Computed values

Q: What does r²SCAN give for rhombohedral Ra3ClF5 [R3m, #160]?
A: The mean atomic volume is 22.9 Å3/atom.

Task: estimate the r2SCAN+rVV10 result for orthorhombic barium aluminum phosphide (Ba3AlP3) [Cmce, #64].
Answer: heat of formation -1.25 eV atom⁻¹

Task: estimate the VASP (PBE) result for a layer of wurtzite-phase BP 20 micrometres thick containing 4 × 10¹⁵ dopants per cubic centimetre.
Answer: voltage at breakdown 505 V, E_crit 0.900 MV/cm, E(αn = 10⁴ cm⁻¹) 1.13 MV/cm and electron drift velocity vd at breakdown 1.04 10⁷ cm/s

When GaN (P63mc) is measured, the band gap is 3.44 eV (wurtzite, 300 K).
Task: estimate the HSE06 result for wurtzite gallium mononitride.
Answer: theoretical bandgap 3.20 eV

Q: What does r²SCAN give for orthorhombic sodium lithium tetraborate [Fdd2, #43]?
A: The total magnetic moment per atom is 0.00 μ_B/atom.

Task: estimate the r²SCAN result for the (111) surface of CaLuPt2 [Fm-3m].
Answer: surface energy 1.14 J m⁻²

Task: estimate the HSE06 result for Pr2OSe2 [P21/c] (remark: 4f levels left out).
Answer: theoretical Eg (direct) 2.94 eV

Task: estimate the PBE result for the (001) surface of LaZrNb8 [P4/nmm].
Answer: E_vac − EF 2.80 eV

Q: What does VASP (PBEsol with hybrid band edges) give for a crystal of GaSe grown at anion share 0.77 and a temperature of 800 °C, with cadmium doping of 10^18 per cm³?
A: The base-10 logarithm of the hole concentration per cm³ is 16.22 and the chemical potential excess over saturation is 0.0210 eV.

Q: What does r²SCAN give for AcPtP [P213]?
A: The total magnetic moment per atom is 0.00 μ_B/atom.

Q: What does r²SCAN give for rhombohedral Ti(SO3)(SO4) [R3, #146]?
A: The theoretical Eg (direct) is 2.81 eV.

Q: What does our DFT code (PBEsol with a tuned U) give for a hole in zircon HfSiO4?
A: The polaron self-trapping energy is 0.359 eV, the Ea (hopping) is 0.412 eV and the optical depth (E_opt) is 1.99 eV.

Task: estimate the PBE result for the (001) surface of KBaPt2 [Pmmn].
Answer: surface energy 0.26 J m⁻²

Q: What does r²SCAN give for cubic monocalcium silicate perovskite [Pm-3m, #221]?
A: The self-trapping energy of the hole polaron is 0.22 eV and the energy of the self-trapped hole level above the valence band maximum is 1.29 eV.

Q: What does r²SCAN give for orthorhombic Tm(SeO3)Cl [Pnma, #62]?
A: The D_calc is 5.14 g cm⁻³ and the E_hull (compound itself excluded from the hull) is -63 meV/atom.

Task: estimate the HSE06 result for YNiSb [F-43m].
Answer: theoretical bandgap 0.44 eV

Task: estimate the HSE06, with the vacuum from r2SCAN+rVV10 result for the (001) surface of monoclinic lead indium fluoride (PbInF7) [P2_1, #4].
Answer: E_vac − E_VBM (HSE06) 12.51 eV and EA (HSE06) 8.44 eV

Q: What does r²SCAN give for hexagonal YIrSn intermetallic [P-62m, #189]?
A: The heat of formation is -0.91 eV atom⁻¹.

Q: What does HSE06 give for trigonal BiIO6 [P312, #149]?
A: The theoretical bandgap is 2.62 eV.

Q: What does our DFT code (PBE) give for the HfN/AlN/GaN heterostructure at +0% strain with a 6-monolayer barrier and In in plane 4 of the channel (remark: planes in order from the GaN)?
A: The sheet electron density is 33.5 10¹²/cm², the average ΦB is 1.20 eV, the buckling of the flattest nitride plane is 0.57 Å, the electron gas depth is 7.76 Å and the energy difference between subbands is 0.999 eV.

Q: What does PBE give for tetragonal scandium silicide (Sc3Si2) [P4/mbm, #127]?
A: The total magnetic moment per atom is 0.00 μ_B/atom.

Experiment gives Cu2SO4 (Fddd) a density of 3.605 g/cm³.
Q: What does r2SCAN+D4 give for orthorhombic dicopper sulfate [Fddd, #70]?
A: The D_calc is 4.32 g cm⁻³ and the E_hull (compound itself excluded from the hull) is 83 meV/atom.

Q: What does r²SCAN give for orthorhombic Hf2Ti5Al13 intermetallic [Pmmm, #47] (remark: the magnetic order is undecided)?
A: The maximum magnetic moment on an individual atom is 0.22 μ_B, the saturation magnetization is 0.00 T, the magnitude of the spin polarization at the Fermi level is 0.0 % and the lowest energy among non-FM spin configurations, referenced to FM is -1 meV per magnetic atom.

In the lab, Na2Ca2Ta3O10 (I4/mmm) shows a volume of 12.73 Å³/atom (diffraction).
Task: estimate the r²SCAN result for tetragonal sodium calcium tantalum oxide (Na2Ca2Ta3O10) [I4/mmm, #139].
Answer: mean atomic volume 13.0 Å3/atom

Q: What does r2SCAN+U give for tetragonal strontium manganese iron oxide (Sr2MnFeO6) [P4/mmm, #123]?
A: The maximum magnetic moment on an individual atom is 3.48 μ_B, the saturation magnetization is 0.74 T, the magnitude of the spin polarization at the Fermi level is 6 % and the lowest energy among non-FM spin configurations, referenced to FM is 8 meV per magnetic atom.

Q: What does B3LYP-D3(BJ) give for HF/trifluoroacetic acid at 210 °C and 15000 Pa (remark: the pressure is the additive's, beside 1,000 Pa of HF)?
A: The additive-assisted transition-state energy on nitride is -0.45 eV and the saddle point energy for additive-assisted oxide etching is 0.26 eV.

Q: What does r2SCAN+rVV10 give for Ruddlesden–Popper NaYTiO4 [P-42_1m, #113]?
A: The heat of formation is -3.31 eV atom⁻¹.

Q: What does RPBE give for the (001) surface of NaBaMgAg [P4/nmm]?
A: The activation barrier Ea for dissociating gaseous NH3 on the surface, calculated with the RPBE functional is 0.68 eV, the RPBE activation energy for NH3* dissociation is 1.08 eV, the RPBE energy of the NH3 dissociation transition state relative to the gas-phase molecule and clean surface is 0.68 eV, the RPBE molecular adsorption energy of NH3 is -0.40 eV and the RPBE dissociative adsorption energy of NH3 (adjacent fragments) is -0.67 eV.

Q: What does HSE (25% exact exchange in Si, 33% in Ge) give for silicon–germanium with 8% germanium content, grown at 800 °C and doped with gallium to 10^20.7 atoms/cm³?
A: The acceptor level EA is 0.0480 eV.

Q: What does band alignment in G0W0 (on r2SCAN's bands) give for the (010) surface of AgHgSeBr [Pmma]?
A: The G0W0 ionization potential is 6.76 eV and the E_vac − E_CBM (G0W0, most stable face) is 4.64 eV.

Q: What does r²SCAN give for Br|Ge3Si2|Br at −1.5% strain with 20×10¹² electrons per cm²?
A: The Stark contribution to the band-gap shift is 175 meV and the SiO₂-equivalent thickness of the total gate capacitance is 1.59 nm.

Task: estimate the HSE06 result for monoclinic cesium aluminum telluride (Cs3AlTe3) [P2_1/c, #14].
Answer: theoretical Eg (direct) 3.15 eV